| Formula | Space group | Method | Remark | Formation enthalpy [eV atom⁻¹] | experiment |
|---|---|---|---|---|---|
| Au5Al intermetallic | No. 65 | DFT-LDA | doubtful: it includes the strain energy of another functional's geometry | -0.2 | - |
| AgBiO2 | P21/m | SevenNet-l3i5 (machine-learned potential) | - | -0.8 | - |
| SrPd2In5 intermetallic | No. 71 | MACE-MPA-0 (machine-learned potential) | - | -0.5 | - |
| AlNb2Mo3 | Cmmm | HSE06 hybrid DFT | - | -0.1 | - |
| Zr2PtNiGe2 | R3m | r2SCAN meta-GGA | - | -1.0 | - |
| MgIr2Ga intermetallic | No. 225 | MS-B86bl | - | -0.4 | - |
| NiIn2 | Fm-3m | SevenNet-0 (machine-learned potential) | - | -0.2 | - |
| CuTlSe2 (copper thallium selenide) | No. 122 | DFT-LDA | - | -0.2 | formation enthalpy -97.91 kJ/mol (298 K, EMF with Cu4RbCl3I2 solid electrolyte) |
| Ga4PBiSb2 | Pmm2 | r2SCAN meta-GGA | - | -0.2 | - |
| PbSnS2 (lead tin sulfide) | No. 12 | r2SCAN meta-GGA | - | -0.5 | - |
| Sr2SbBr | No. 123 | DFT (PBEsol) | - | -1.5 | - |
| CdHg2Zn2Se5 (cadmium mercury zinc selenide) | No. 44 | DFT (PBEsol) | - | -0.4 | - |
| Ta2WVS8 | Pmm2 | DFT-LDA | doubtful: it includes the strain energy of another functional's geometry | -1.1 | - |
| YHfInAl intermetallic | No. 99 | MS-B86bl | - | -0.3 | - |
| LiCa2PO | No. 123 | HSE06 hybrid DFT | - | -1.8 | - |
| MgAg2SnSe4 (magnesium silver tin selenide) | No. 121 | TPSS | doubtful: it includes the strain energy of another functional's geometry | -0.5 | - |
| NiPtO3 (nickel platinum oxide) | No. 148 | HSE06 hybrid DFT | doubtful: it includes the strain energy of another functional's geometry | -0.9 | - |
| MgY3N (magnesium yttrium nitride) | No. 221 | SCAN | doubtful: it includes the strain energy of another functional's geometry | -0.9 | - |
| Mg2Sc4Pd3Zn3 | Imm2 | HSE06 hybrid DFT | doubtful: it includes the strain energy of another functional's geometry | -0.6 | - |
| Ag2BiAsO6 | No. 5 | DFT (PBEsol) | - | -0.7 | - |
| Ru2PtCuAl2 intermetallic | No. 5 | AM05 | - | -0.3 | - |
| RhAl3S6 (rhodium aluminum sulfide) | No. 148 | vdW-DF2 | - | -1.0 | - |
| ordered Ge0.3Si0.7 | No. 44 | r2SCAN meta-GGA | - | 0.0 | - |
| CdZnSi2Sb3P | P1 | HSE06 hybrid DFT | - | -0.1 | - |